HSE06 predicts that chalcopyrite CuInSe2 in I-42d has a calculated smallest direct gap of 0.765 eV. In experiments on it, the band gap is 1.04 eV (chalcopyrite, 300 K).
r2SCAN gives a beta-copper gallium oxide(100) slab (13.3 Å slab) a calculated smallest direct gap of 0.423 eV. When bulk CuGaO2 (Pna21) is measured, the band gap is 1.47 eV (powder, diffuse reflectance absorption edge).
PBE0@PBE gives a free-standing 2D crystal of tin monoxide in Pmn2_1 (1 layer thick) a calculated smallest direct gap of 4.373 eV. Experiment gives bulk SnO (P4/nmm) a smallest direct gap of 2.27 eV.
PBEsol gives ScSbSe2Te in R3m a calculated smallest direct gap of 0.591 eV.
HSE03 gives a Pb3S2Se(10-10) slab in P-3m1 (14.6 Å slab) a calculated smallest direct gap of 1.111 eV.
PBEsol predicts that a Si2GeSn(11-20) slab in P3m1 (H-terminated 4.0 Å slab) has a calculated smallest direct gap of 2.652 eV.
LDA predicts that an IGZO(11-20) slab in R3m (5.0 Å slab) (remark: doubtful: the cells may differ in a second way, such as a distortion that only some of them made, so their differences needn't come from the stated change) has a calculated smallest direct gap of 1.218 eV. Measurements on bulk InGaZnO4 (R-3m) find a band gap of 3.5 eV (single crystal).
HSE06@PBE gives a KNa2SbS4(001) slab in I-42m (11.7 Å slab) a calculated smallest direct gap of 3.324 eV.
HSE06 gives the (100) surface of BaBiO2Br in I4mm (6.1 Å film) a calculated smallest direct gap of 2.678 eV.
RPBE+D3(BJ) predicts that 2H-tin disulfide in P-3m1 has a calculated smallest direct gap of 1.660 eV. As measured, it has a smallest direct gap of 2.88 eV (CdI2 type (C6), direct transition, optical absorption).
HSE06@PBE predicts that a free-standing 2D crystal of Sn2Ge2SSe3 in Pm (1 layer thick) has a calculated smallest direct gap of 1.555 eV.
rev-vdW-DF2 predicts that a sheet of WSSe in Cm (1 layer) has a calculated smallest direct gap of 1.754 eV. Experimentally, WSSe (alloy, P63/mmc) has an optical gap of 1.77 eV (1 layer, micro-photoluminescence peak).
HSE06@PBE gives a free-standing 2D crystal of SnHgSe2 in Cm (4-layer) a calculated smallest direct gap of 1.433 eV.
PBEsol predicts that the (010) surface of AuCuIn2O4 in C2/m (8.3 Å film) has a calculated smallest direct gap of 0.171 eV.
HSE03 predicts that a free-standing 2D crystal of I-copper tungsten sulfide (2-layer) has a calculated smallest direct gap of 2.687 eV.
HSE06@PBE gives zinc-blende HfC in F-43m a calculated smallest direct gap of 0.883 eV.